[evGW0@PBEsol] ordered Hg0.25Zn0.75S [P-43m]: computed minimum direct band gap = 2.199 eV
[DFT (PBEsol)] Ti8CN [Fm-3m]: near-Fermi-level density of states (DOS, window half-width ≈ 0.2 eV) = 1.220 states/eV per atom
[HSE06 hybrid DFT] Zn2KBO3Cl2 [R32], +1.5% biaxial strain in the (0001) plane: mean atomic volume = 21.4 A^3/atom
[DFT (PBEsol)] ScAsS3Se [P1]: ΔH_f = -0.65 eV/atom
[r2SCAN meta-GGA] Ta2SrO6 [P-31m]: static dielectric constant κ = 16.6 [observed: Ta2SrO6 (phase not stated): static permittivity 110]
[DFT-LDA] NiCo3V2 [Cmmm], at 10 GPa: mean atomic volume = 10.2 A^3/atom
[PET-OMat-S+D3(BJ) (machine-learned potential)] Sn2CdBeAs4 [I-4] (remark: without LO-TO splitting): highest-frequency Γ mode without LO–TO splitting = 503 cm^-1
[PET-MAD-S 1.6 (machine-learned potential)] NbTi5C3N3 [P3m1]: mean atomic volume = 10.1 A^3/atom
[LAK] Al3GaN3Sb [P3m1]: computed band gap E_g = 0.00 eV
[DFT (PBEsol)] ordered Sc2In0.5Al0.5 [P-6m2]: near-Fermi-level density of states (DOS, window half-width ≈ 0.2 eV) = 1.379 states/eV per atom, VRH shear modulus G = 44.96 GPa, polycrystalline Young's modulus (Hill) = 112.1 GPa, C11 = 138.1 GPa, C12 = 63.83 GPa, C13 = 30.37 GPa
[HSE06 hybrid DFT] MoV2TaO6 [R3] (remark: doubtful): ΔH_f = -2.52 eV/atom
[PET-OMat-S (machine-learned potential)] YCsO2 [P63/mmc]: direction-averaged lattice contribution to the thermal conductivity at room temperature = 4.703 W/mK, basal-plane (⊥ c) lattice thermal conductivity at room temperature = 5.510 W/mK, lattice contribution to the c-axis thermal conductivity at room temperature = 3.091 W/mK, orientation-averaged phonon thermal conductivity at room temperature for isotopically pure material = 4.704 W/mK
[r2SCAN meta-GGA] corundum-type In2O3 [R-3c], +1.5% biaxial strain in the (11-20) plane, other dimensions held (remark: without LO-TO splitting): highest-frequency Γ mode without LO–TO splitting = 583 cm^-1 [observed: In2O3 (R-3c): highest zone-centre phonon 590 cm⁻¹ (the highest Raman-active mode, of Eg symmetry, at room temperature, by Raman scattering, on a powder)]
[PET-MAD-S 1.6 (machine-learned potential)] Al3PAs2 [I-4m2], +1% biaxial strain in the (001) plane: mean atomic volume = 22.3 A^3/atom
[DD-RSH-CAM] PbSr2 [Fm-3m]: computed minimum direct band gap = 0.877 eV
[HSE06 hybrid DFT] RhP [P63/mmc]: lowest ω_opt(Γ) (< 0 if imaginary) = 44.29 cm^-1